Simulation summary

We ran PBE on tetragonal magnesium metaniobate (MgNb2O6) in P-421m (remark: doubtful) and found that its electron effective mass m* is 1.35 mₑ.
When YAl2 in Fd-3m is calculated with r2SCAN, the DOS within ~0.2 eV of EF is 0.578 states/eV per atom.
When WMoSe4 in P-3m1 (+0.5% biaxial strain in the (0001) plane) is calculated with GFN1-xTB (tight binding), the E_strain is 0.539 meV per atom and the mean in-plane stress (negative in compression) is 0.883 GPa.
When LaScHf2O7 in C2 (+1.6% uniaxial strain along [010], other dimensions held) is calculated with PBEsol, the harmonic mean of the directional hole effective masses is 1.528 mₑ, the E_strain is 0.741 meV per atom and the applied uniaxial stress (σ > 0 for tension) is 1.323 GPa.
When orthorhombic NbMo in Cmmm ((001) biaxial strain, ε = -1%) is calculated with LDA (remark: without LO-TO splitting), the highest phonon wavenumber at q = 0 (without LO–TO splitting) is 259 cm-1.
We ran MACE-MPA-0 (machine-learned potential) on monoclinic TaWC in C2/m ((001) biaxial strain, ε = -3.6%) and found that its cell volume per atom is 13 Å³/atom.
We ran PBE on orthorhombic Sr5Rh12Co2C10 in Fmmm and found that its lattice parameter a is 5.467 Å, its length of lattice vector b is 9.582 Å and its unit-cell parameter c is 29.12 Å.
When cubic VCoSi in F-43m is calculated with PBE, the lowest optical-branch frequency at the BZ center (negative for an imaginary mode) is 293.8 cm-1.
We ran PET-OMAD-S (machine-learned potential) on Al4AsPN2 in P-42m and found that its incompressibility is 116 GPa.
We ran LDA on Co8SiGe3 in Imm2 (at 8 GPa) and found that its DOS within ~0.4 eV of EF is 1.106 states/eV per atom.
We ran WC on monoclinic Ti3PtSi4 in Pm and found that its DOS within ~0.2 eV of EF is 0.633 states/eV per atom.
We ran PBEsol on trigonal SnCd2Se2Te in P3m1 (in the SnGe2Se2Te lattice) and found that its DOS within ~0.2 eV of EF is 0.143 states/eV per atom.
We ran LDA on NbWAl10 in P312 (+1.5% biaxial strain in the (0001) plane, other dimensions held) (remark: doubtful) and found that its DOS within ~0.4 eV of EF is 0.315 states/eV per atom.
Experimentally, MoO2 (P42/mnm) has a volume of 11.02 Å³/atom (diffraction). We ran CHGNet 0.3.0 (machine-learned potential) on rutile MoO2 in P42/mnm and found that its cell volume per atom is 12 Å³/atom.
We ran BLYP on orthorhombic SrPbTi2O6 in Amm2 ((001) biaxial strain, ε = -3%) (remark: doubtful) and found that its harmonic mean of the directional hole effective masses is 1.394 mₑ.
In the lab, ZrO2 (phase not stated) shows a band gap of 5.8 eV (gate oxide). When rutile-type zirconium(IV) oxide is calculated with HSE06@PBE, the calculated band gap is 5.5 eV.
When HfWO5 in Pmn21 is calculated with PBE (remark: doubtful), the harmonic mean of the directional hole effective masses is 4.080 mₑ.
We ran PBEsol on Nb2AlC MAX phase in P63/mmc (+2% biaxial strain in the (11-20) plane, other dimensions held) and found that its DOS within ~0.2 eV of EF is 0.418 states/eV per atom, its E_strain is 14.53 meV per atom and its mean in-plane stress (negative in compression) is 7.915 GPa.
We ran PET-MAD-S 1.6+D3(BJ) (machine-learned potential) on rhombohedral Al3Ga3WO12 in R3 and found that its second-order elastic constant C44 is 133.1 GPa, its Poisson's ratio νH in the Hill approximation is 0.302, its longitudinal sound velocity vl (polycrystalline) is 7.701 km s⁻¹, its shear sound speed (polycrystalline) is 4.100 km s⁻¹ and its Debye characteristic temperature from elastic data is 645.4 K.
We ran PBE on tetragonal ZrFeC4 in I4/mmm and found that its cell volume per atom is 9 Å³/atom.
When In6N5P in Cm is calculated with MACE-MPA-0 (machine-learned potential), the lowest optical-branch frequency at the BZ center (negative for an imaginary mode) is 60.11 cm-1.
When monoclinic GeSi5 in C2/m ((100) biaxial strain, ε = +1.2%) is calculated with HSE06@PBE, the calculated minimum direct band gap is 0.967 eV.
We ran PBE on CuNi2O3 in C2/m and found that its DOS within ~0.4 eV of EF is 0.447 states/eV per atom, its electron spin polarization in an energy window around EF is -8.19 % and its largest local magnetic moment (spin contribution) is 1.296 μB.
We ran r2SCAN on monoclinic Rb4NiFe2O6 in C2/m and found that its largest local magnetic moment (spin contribution) is 2.730 μB.